When Li₂SrMg₂Si₂ (space group R3̄m, No. 166) is calculated with r2SCAN, the highest vibration at Γ, without the longitudinal shift is 417 cm⁻¹, the lowest optical vibration is 93 cm⁻¹ and the root-mean-square frequency of the vibrations is 253 cm⁻¹.

We ran r2SCAN on LiGeCl₃ (space group R3̄, No. 148) and found that its highest vibration at Γ, without the longitudinal shift is 322 cm⁻¹, its strongest Raman line between 120 and 400 cm⁻¹ is 318 cm⁻¹, its scattering efficiency of the strongest Raman line between 120 and 400 cm⁻¹ is 216.8 10⁻⁹ per cm and steradian, its scattering efficiency of all the Raman lines between 120 and 400 cm⁻¹, longitudinal ones aside is 507.0 10⁻⁹ per cm and steradian and its share of the strongest Raman line between 120 and 400 cm⁻¹ in the spectrum's area is 29 %.

When LiN (space group P6/m) is calculated with r2SCAN, the highest vibration at Γ, without the longitudinal shift is 1551 cm⁻¹, the lowest optical vibration is 171 cm⁻¹ and the root-mean-square frequency of the vibrations is 559 cm⁻¹.

When MgTiB4 (space group Immm) is calculated with r2SCAN, the highest vibration at Γ, without the longitudinal shift is 840 cm⁻¹, the lowest optical vibration is 260 cm⁻¹ and the root-mean-square frequency of the vibrations is 539 cm⁻¹.

We ran r2SCAN on TeOF₂ (space group P4₁, No. 76) and found that its highest vibration at Γ, without the longitudinal shift is 822 cm⁻¹, its strongest Raman line between 120 and 400 cm⁻¹ is 372 cm⁻¹, its scattering efficiency of the strongest Raman line between 120 and 400 cm⁻¹ is 52.9 10⁻⁹ per cm and steradian, its scattering efficiency of all the Raman lines between 120 and 400 cm⁻¹, longitudinal ones aside is 357.9 10⁻⁹ per cm and steradian and its share of the strongest Raman line between 120 and 400 cm⁻¹ in the spectrum's area is 4 %.

When TiVSi4 (space group F222) is calculated with r2SCAN, the highest vibration at Γ, without the longitudinal shift is 471 cm⁻¹, the lowest optical vibration is 194 cm⁻¹ and the root-mean-square frequency of the vibrations is 298 cm⁻¹.

We ran r2SCAN on Li₂Ti₃ReSi₃ (space group Amm2, No. 38) and found that its highest vibration at Γ, without the longitudinal shift is 546 cm⁻¹, its lowest optical vibration is 130 cm⁻¹ and its root-mean-square frequency of the vibrations is 321 cm⁻¹.

When MgGa₂Br₈ (space group I4̄m2, No. 119) is calculated with r2SCAN+rVV10, the highest vibration at Γ, without the longitudinal shift is 352 cm⁻¹, the frequency of the strongest Raman line is 192 cm⁻¹, the scattering efficiency of the strongest Raman line above 50 cm⁻¹ is 373.6 10⁻⁹ per cm and steradian, the scattering efficiency of all the Raman lines above 50 cm⁻¹, longitudinal ones aside is 945.5 10⁻⁹ per cm and steradian and the share of the strongest Raman line in the area of all above 50 cm⁻¹, longitudinal ones aside is 40 %.

When LaPt₆B₂ (space group P6/mmm, No. 191) is calculated with r2SCAN, the highest vibration at Γ, without the longitudinal shift is 611 cm⁻¹, the lowest optical vibration is 80 cm⁻¹ and the frequency of La in step with its own copies is 109 cm⁻¹.

When Tl₂HfCl₆ (space group R3̄, No. 148) is calculated with r2SCAN+rVV10, the highest vibration at Γ, without the longitudinal shift is 343 cm⁻¹, the strongest Raman line between 120 and 400 cm⁻¹ is 164 cm⁻¹, the scattering efficiency of the strongest Raman line between 120 and 400 cm⁻¹ is 300.9 10⁻⁹ per cm and steradian, the scattering efficiency of all the Raman lines between 120 and 400 cm⁻¹, longitudinal ones aside is 625.5 10⁻⁹ per cm and steradian and the share of the strongest Raman line between 120 and 400 cm⁻¹ in the spectrum's area is 48 %.

We ran r2SCAN on ZnMoO4·H2O (space group P-1) and found that its highest vibration at Γ, without the longitudinal shift is 3664 cm⁻¹, its strongest Raman line between 700 and 1400 cm⁻¹ is 956 cm⁻¹, its scattering efficiency of the strongest Raman line between 700 and 1400 cm⁻¹ is 302.9 10⁻⁹ per cm and steradian, its scattering efficiency of all the Raman lines between 700 and 1400 cm⁻¹, longitudinal ones aside is 471.3 10⁻⁹ per cm and steradian and its share of the strongest Raman line between 700 and 1400 cm⁻¹ in the spectrum's area is 29 %.

When Li₂RhIn (space group F4̄3m, No. 216) is calculated with r2SCAN, the highest vibration at Γ, without the longitudinal shift is 386 cm⁻¹, the lowest optical vibration is 160 cm⁻¹ and the root-mean-square frequency of the vibrations is 256 cm⁻¹.

When K₂Pb₂S₃ (space group P2/c, No. 13) is calculated with r2SCAN, the highest vibration at Γ, without the longitudinal shift is 268 cm⁻¹, the frequency of the strongest infrared line is 198 cm⁻¹, the share of the strongest infrared line in the strength of all is 31 %, the strength of the strongest infrared line is 703 km/mol per formula unit and the strength per volume of all the infrared lines is 9.73 km/mol per Å³.

We ran r2SCAN+rVV10 on brannerite-type ZnV₂O₆ and found that its highest vibration at Γ, without the longitudinal shift is 936 cm⁻¹, its strongest Raman line between 700 and 1400 cm⁻¹ is 936 cm⁻¹, its scattering efficiency of the strongest Raman line between 700 and 1400 cm⁻¹ is 2255.6 10⁻⁹ per cm and steradian, its scattering efficiency of all the Raman lines between 700 and 1400 cm⁻¹, longitudinal ones aside is 3219.7 10⁻⁹ per cm and steradian and its share of the strongest Raman line between 700 and 1400 cm⁻¹ in the spectrum's area is 31 %. As measured, it has a highest zone-centre phonon of 914 cm⁻¹ (powder, Raman).

We ran r2SCAN+rVV10 on SnBrF (space group Pnma, No. 62) and found that its highest vibration at Γ, without the longitudinal shift is 320 cm⁻¹, its frequency of the strongest Raman line is 156 cm⁻¹, its scattering efficiency of the strongest Raman line above 50 cm⁻¹ is 1531.9 10⁻⁹ per cm and steradian, its scattering efficiency of all the Raman lines above 50 cm⁻¹, longitudinal ones aside is 2756.6 10⁻⁹ per cm and steradian and its share of the strongest Raman line in the area of all above 50 cm⁻¹, longitudinal ones aside is 56 %.

We ran r2SCAN on TcP (space group Pnma, No. 62) and found that its highest vibration at Γ, without the longitudinal shift is 433 cm⁻¹, its lowest optical vibration is 101 cm⁻¹ and its root-mean-square frequency of the vibrations is 270 cm⁻¹.

We ran r2SCAN+rVV10 on Cs₂LiAlCl₆ (space group Fm3̄m, No. 225) and found that its highest vibration at Γ, without the longitudinal shift is 335 cm⁻¹, its strongest Raman line between 120 and 400 cm⁻¹ is 293 cm⁻¹, its scattering efficiency of the strongest Raman line between 120 and 400 cm⁻¹ is 50.8 10⁻⁹ per cm and steradian, its scattering efficiency of all the Raman lines between 120 and 400 cm⁻¹, longitudinal ones aside is 80.1 10⁻⁹ per cm and steradian and its share of the strongest Raman line between 120 and 400 cm⁻¹ in the spectrum's area is 59 %.

When Ti₂B₂N (space group P6̄m2, No. 187) is calculated with r2SCAN, the highest vibration at Γ, without the longitudinal shift is 950 cm⁻¹, the lowest optical vibration is 155 cm⁻¹ and the root-mean-square frequency of the vibrations is 513 cm⁻¹.

We ran r2SCAN+rVV10 on MgBrCl (space group P3m1) and found that its highest vibration at Γ, without the longitudinal shift is 325 cm⁻¹, its strongest Raman line between 120 and 400 cm⁻¹ is 198 cm⁻¹, its scattering efficiency of the strongest Raman line between 120 and 400 cm⁻¹ is 142.7 10⁻⁹ per cm and steradian, its scattering efficiency of all the Raman lines between 120 and 400 cm⁻¹, longitudinal ones aside is 152.6 10⁻⁹ per cm and steradian and its share of the strongest Raman line between 120 and 400 cm⁻¹ in the spectrum's area is 94 %.

When Th₂SnC₆ (space group P3̄m1, No. 164) is calculated with r2SCAN, the highest vibration at Γ, without the longitudinal shift is 1522 cm⁻¹, the lowest optical vibration is 73 cm⁻¹ and the root-mean-square frequency of the vibrations is 780 cm⁻¹.

We ran r2SCAN on YCu₃Al₂ (space group Cmmm, No. 65) and found that its highest vibration at Γ, without the longitudinal shift is 433 cm⁻¹, its lowest optical vibration is 105 cm⁻¹ and its frequency of Y in step with its own copies is 146 cm⁻¹.

We ran r2SCAN on SrRhSi₃ (space group I4mm, No. 107) and found that its highest vibration at Γ, without the longitudinal shift is 339 cm⁻¹, its lowest optical vibration is 143 cm⁻¹ and its frequency of Sr in step with its own copies is 139 cm⁻¹.

We ran r2SCAN on LaPd5Al2 (space group I4/mmm) and found that its highest vibration at Γ, without the longitudinal shift is 324 cm⁻¹, its lowest optical vibration is 76 cm⁻¹ and its frequency of La in step with its own copies is 114 cm⁻¹.

We ran r2SCAN on LiCa₂C₃H (space group P4/mbm, No. 127) and found that its highest vibration at Γ, without the longitudinal shift is 1760 cm⁻¹, its frequency of the strongest infrared line is 1760 cm⁻¹, its share of the strongest infrared line in the strength of all is 33 %, its strength of the strongest infrared line is 3586 km/mol per formula unit and its strength per volume of all the infrared lines is 125.00 km/mol per Å³.